First-principles data

According to WC, HfRhNiCu (Pmmm) (+0.8% biaxial strain in the (001) plane) has a mean atomic volume of 14 Å³/atom.
At the DFT (r2SCAN) level, Mg4ClF7 (Pm, #6) shows a low-frequency dielectric constant of 4.
According to r2SCAN0, galena (PbS) (Fm-3m) (-1% biaxial strain in the (111) plane) has a mean atomic volume of 26 Å³/atom. In the lab, unstrained PbS (Fm-3m) shows a volume of 25.86 Å³/atom (120 K, diffraction).
At the DFT-PBEsol level, CsGeH3 (R3m, #160) shows a mean atomic volume of 18 Å³/atom.
At the hybrid DFT (HSE06) level, Cs2CdZrO4 (I-4, #82) shows a lowest q = 0 optical phonon frequency ν_opt (minus sign if imaginary) of 49.06 1/cm.
According to rVV10, Lu2PbCl2 (R-3m, #166) has an E_form of -1.3 eV per atom.
According to DD-r2SCANH, Rb2Na2ZrS3Se (P1) has a calculated electronic band gap of 5.2 eV.
According to DFT (r2SCAN), B4P2AsSb (P-4m2, #115) (-4.5% strain applied along the [001] axis) has a strain energy of 23.32 meV/atom and a uniaxial stress σ (positive in tension) of -11.79 GPa.
At the DFT (r2SCAN) level, Ti2Pd2GeSi (R3m, #160) (+2.4% (0001) biaxial strain) (remark: without LO-TO splitting) shows an ω_max(Γ) of 317 1/cm.
At the hybrid DFT (HSE06) level, SrMgTl2 (Fm-3m, #225) shows a calculated electronic band gap of 0.0 eV.
According to GW (G0W0 from r2SCAN), Cu2HgBr2I2 (P1, #1) has a calculated electronic band gap of 1.4 eV.
At the r2SCAN+rVV10 level, TiAlC2 (P4/mmm, #123) shows a mean atomic volume of 10 Å³/atom.
According to DFT (r2SCAN), Li4Sr3SnPbN6 (Cm, #8) (fixed Li4Sr3SnGeN6 cell) (remark: without LO-TO splitting) has an ω_max(Γ) of 778 1/cm.
According to rigid-ion Morse (force field), tetragonal rutile SnO2 (under biaxial strain of -3.6% in the (100) plane, other dimensions fixed) (remark: without LO-TO splitting) has an ω_max(Γ) of 949 1/cm. As measured, unstrained SnO2 (rutile (cassiterite), P42/mnm) has a highest zone-centre phonon of 773 cm⁻¹ (Raman).
According to DFT (r2SCAN), Mg2SbN (R-3m, #166) has a density of 4.587 g/cm^3, an average distance from each atom to its closest neighbor of 2.408 angstrom, a length of lattice vector a of 3.251 angstrom, a c-axis length of 21.88 angstrom and a mean distance d_avg of the 12 nearest atoms from the Sb site of 3.243 angstrom.
According to DFT (LDA), LuScTi4Co6 (I4/mmm, #139) (remark: doubtful: it includes the strain energy of another functional's geometry) has an E_form of -0.4 eV per atom.